DFT results

Task: estimate the vdW-DF2 result for B2 TiFe.
Answer: B0 174 GPa

In experiments on Rh2O3 (R-3c), the band gap is 1.4 eV (I).
Task: estimate the LAK result for Rh2O3 (R-3c).
Answer: calculated energy band gap 1.13 eV

Task: estimate the rVV10 result for GdAg2 (I4/mmm).
Answer: formation energy -0.31 eV atom⁻¹

Experimentally, InPS4 (I-4) has a band gap of 3.44 eV.
Task: estimate the r²SCAN0 result for InPS4 (I-4).
Answer: calculated Eg^dir 4.68 eV

Task: estimate the HSE06 result for hexagonal Bi₂Ge₃O₉ (P6₃/m, #176).
Answer: formation energy -1.54 eV atom⁻¹

Q: What does B3LYP give for monoclinic K₃CdB₅O₁₀ (P2₁/c, #14) (on the r2SCAN structure) (remark: it relaxed far from the starting structure)?
A: The calculated Eg^dir is 5.99 eV.

In experiments on YPt3 (Pm-3m), the formation enthalpy is -348 kJ/mol (give or take 0.021, by direct synthesis calorimetry).
Task: estimate the RPA result for AuCu3-type YPt₃ (on the r2SCAN structure).
Answer: formation energy -1.05 eV atom⁻¹

As measured, Sb2S3 (Pnma) has a bulk modulus of 26.9 GPa.
Q: What does MS2 give for stibnite Sb₂S₃ (Pnma, #62)?
A: The B0 is 24 GPa.

Q: What does PBE+D3 give for matlockite-type PbBrF?
A: The C33 is 45.5 GPa, the C44 is 19.7 GPa and the C66 is 29.2 GPa.

Q: What does LAK give for monoclinic Na₇Co₂O₆ (C2/c, #15)?
A: The a is 14.480 Å, the lattice parameter b is 5.705 Å, the cell parameter along the c axis is 10.563 Å and the lattice angle β is 105.25 degrees.

In experiments on KFeO2 (Pbca), a = 5.6, b = 11.26, c = 15.941 Å (320 K, neutron powder diffraction, on the paper's own axes).
Task: estimate the HSEsol result for KFeO2 (Pbca).
Answer: a 5.550 Å, lattice parameter b 11.134 Å and cell parameter along the c axis 15.743 Å

In the lab, Cu6Sn5 (C2/c) shows a shear modulus of 35.9 GPa (ultrasonic pulse-echo), a Young's modulus of 112.3 GPa (η, monoclinic) and a Poisson's ratio of 0.31 (ultrasonic pulse-echo).
Task: estimate the r²SCAN0 result for eta′-Cu₆Sn₅.
Answer: shear modulus (isotropic average) 55.6 GPa, isotropic Young's modulus 139 GPa, Poisson's ratio (polycrystalline average) 0.254, C11 170 GPa, C12 60.0 GPa and C13 54.5 GPa